## Cu3 Rh1 Zr4 in R-3m, gold substitutional on rhodium (Au_Rh), 1-in-4 replacement
r2SCAN results
D(E) averaged from about 0.4 eV below to about 0.4 eV above EF: 0.888 states/eV per atom

## In1 Li2 Mg1 in Fm-3m, sodium substitutional on lithium (Na_Li), 1-in-16 replacement
r2SCAN results
D(E) averaged from about 0.4 eV below to about 0.4 eV above EF: 0.284 states/eV per atom

## half-Heusler MnPtSn in F-43m
SevenNet-l3i5 (machine-learned potential) results
average volume per atom: 20.1 Å³ per atom
lab value: volume 20.47 Å³/atom (diffraction)

## WC-type HfS in P-6m2
r2SCAN results
cell parameter a: 3.393 angstrom
unit cell dimension c: 3.435 angstrom
lab value: a = 3.375, c = 3.435 Å (hexagonal)

## Ca2 In1 O6 Os1 in P2_1/c
HSE06 results
remark: not the ground state
cell parameter a: 5.474 angstrom
b lattice parameter: 5.675 angstrom
unit cell dimension c: 9.559 angstrom

## Al4 Cu1 Ir3(110) surface in P4/mmm, film thickness 8.4 Å
HSE06 results
remark: doubtful
D(E) averaged from about 0.2 eV below to about 0.2 eV above EF: 0.298 states/eV per atom

## Ag4Al3 in I4/mmm
r2SCAN+D4 results
remark: doubtful
D(E) averaged from about 0.2 eV below to about 0.2 eV above EF: 0.246 states/eV per atom

## Ga2 Pd6 Sc1(100) surface in C2/m, film thickness 7.6 Å
HISS results
D(E) averaged from about 0.2 eV below to about 0.2 eV above EF: 0.375 states/eV per atom

## La2 P4 Rh3 Zn1 in P-4m2, indium substitutional on zinc (In_Zn), 1-in-4 replacement
PBEsol results
D(E) averaged from about 0.4 eV below to about 0.4 eV above EF: 0.359 states/eV per atom

## LiAlS2 in R3m
PBEsol results
elastic constant C11: 137.9 GPa
elastic constant C12: 45.11 GPa
elastic constant C13: 20.94 GPa
elastic constant C33: 131.6 GPa
elastic constant C44: -0.02 GPa

## Ge1 Sn1 Te2(100) surface in Fdd2, film thickness 10.8 Å
PBEsol results
E_vac − E_CBM: 4.48 eV

## Ca1 Ru1 Y2 in P4/mmm
HISS results
D(E) averaged from about 0.2 eV below to about 0.2 eV above EF: 0.453 states/eV per atom

## Cu1 Hg2 In1 S4 in Pmn2_1, germanium substitutional on indium (Ge_In), 1-in-4 replacement
PBEsol results
substitution energy E_sub: 1.38 eV

## HfPt9Zn2 in P4/mmm, neutral Hf-on-Zn antisite, 24-atom cell
r2SCAN+SOC results
D(E) averaged from about 0.4 eV below to about 0.4 eV above EF: 0.572 states/eV per atom

## S3 Se1 Ta1 W1, freestanding sheet
mBEEF results
remark: doubtful
vacuum work function: 5.89 eV

## corundum-type Ti2O3 in R-3c, In substituting for Ti, 1 in 16
MS-PBEl results
remark: doubtful: it includes the strain energy of another functional's geometry
substitution energy E_sub: 4.53 eV